Calculated properties

QSGW run on antifluorite magnesium plumbide, r2SCAN-optimized structure finished: calculated smallest valence-to-conduction band separation at the same k-point = 0.72 eV
SCAN run on B1 ytterbium arsenide finished: G (polycrystalline average) = 34.5 GPa, E (polycrystalline average) = 88.2 GPa, Poisson's ratio (polycrystalline average) = 0.278, elastic stiffness c11 = 162 GPa, elastic stiffness c12 = 18.3 GPa, elastic stiffness c13 = 18.3 GPa; vs measured: C11 = 250.5 GPa (NaCl structure, single crystal, Brillouin scattering), C12 = 147.8 GPa (NaCl structure, single crystal, Brillouin scattering)
optB88-vdW run on cattierite (cobalt disulfide) finished: unit cell dimension a = 5.534 angstrom; vs measured: a = 5.535 Å (pyrite, powder XRD)
vdW-DF2 run on B1 lithium fluoride finished: bulk modulus K = 69 GPa; vs measured: bulk modulus = 66.5 GPa (isothermal, static compression)
PBEsol run on hexagonal Laves phase Os₂La finished: Os spin magnetic moment m_s = 0.00 μ_B
PBEsol run on CsCl-type cesium bromide in No. 221 finished: calculated bandgap energy = 4.45 eV; vs measured: band gap = 7.3 eV
PBEsol run on smithsonite (ZnCO3) in R-3c finished: unit cell dimension a = 4.656 angstrom, c = 14.905 angstrom; vs measured: a = 4.653, c = 15.025 Å (calcite type (smithsonite), 299 K, X-ray diffraction)
PBEsol run on sphalerite zinc selenide, r2SCAN-optimized structure (remark: on the structure from r²SCAN) finished: optical dielectric constant = 7.49; vs measured: electronic permittivity = 5.9
r2SCAN+D3 run on SnVRh₂ in No. 139 (remark: in its own antiferromagnetic order) finished: net spin moment = 0.00 Bohr magnetons per atom
BEEF-vdW run on chromium(III) fluoride in No. 167 finished: unit cell dimension a = 5.088 angstrom, c = 13.446 angstrom; vs measured: a = 4.989, c = 13.219 Å (VF3 type)
HSEsol run on V₂Ba₂Te₂O₁₁ in No. 11 finished: unit cell dimension a = 7.448 angstrom, lattice constant b = 7.606 angstrom, c = 9.509 angstrom, interaxial angle β = 93.83 deg
BLYP run on CaGeO3 perovskite in Pnma finished: calculated bandgap energy = 1.83 eV
LDA run on alpha-gallium fluoride finished: E_form = -2.85 eV per atom; vs measured: formation enthalpy = -278 kcal/mol (single crystal, 298 K)
vdW-DF-cx run on RbTiO(PO4) in Pna21 finished: bulk modulus K = 85 GPa
HSE06+D3 run on Cs2Cd3Te4 in Ibam finished: E_form = -0.82 eV per atom
HSE06 run on magnesium antimonide in No. 164 finished: E_form = -0.48 eV per atom; vs measured: formation enthalpy = -300.1 kJ/mol